Y2BiSbO8 in Cmmm, no. 65
functional: HSE06
calculated E_g (direct): 1.863 eV

ordered Sc0.4In0.2Al0.4N in R-3m, no. 166, -2.4% biaxial strain in the (0001) plane
functional: HSE06
calculated E_g (direct): 2.655 eV

magnesium orthogermanate in Imma, no. 74, +1% uniaxial strain along [001]
functional: GAM
calculated E_g (direct): 3.030 eV
experiment: Mg2GeO4 (spinel, Fd-3m): optical gap 5.1 eV (film, spectroscopic ellipsometry)

Ag3SbSe3 in R3c, no. 161
functional: HISS+SOC
calculated E_g (direct): 2.264 eV

MgZn2O3 in I-4m2, no. 119
functional: HSE06
calculated E_g (direct): 3.037 eV
experiment: MgZn2O3 (alloy, P63mc): band gap 3.99 eV (film, optical transmission)

magnesium acetylide in P42/mnm, no. 136
functional: vdW-DF-cx
calculated E_g (direct): 2.651 eV

ordered Hf0.5Zr0.5GeO4 in Cm, no. 8, at 5 GPa
functional: LDA
calculated E_g (direct): 4.055 eV

ordered Ca2SnSe0.5S3.5 in Pm, no. 6
functional: HSE06
calculated E_g (direct): 1.737 eV

Ba2SrH3O3Br3 in R3, no. 146, +1% uniaxial strain along [11-20]
functional: DD-r2SCANH
calculated E_g (direct): 7.116 eV

CdZn4S3Te2 in R3m, +1.5% biaxial strain in the (11-20) plane, other dimensions held
functional: HISS
calculated E_g (direct): 1.532 eV
strain energy: 4.907 meV/atom
⟨σ_∥⟩ (tension positive): 2.103 GPa

cadmium selenide in Fm-3m, no. 225, -1.2% biaxial strain in the (110) plane
functional: TASK
calculated E_g (direct): 2.251 eV
experiment: unstrained CdSe (hexagonal, P63mc): band gap 1.75 eV (293 K)

K4AuBr2Cl in P2/m, no. 10
functional: HSE06
calculated E_g (direct): 3.814 eV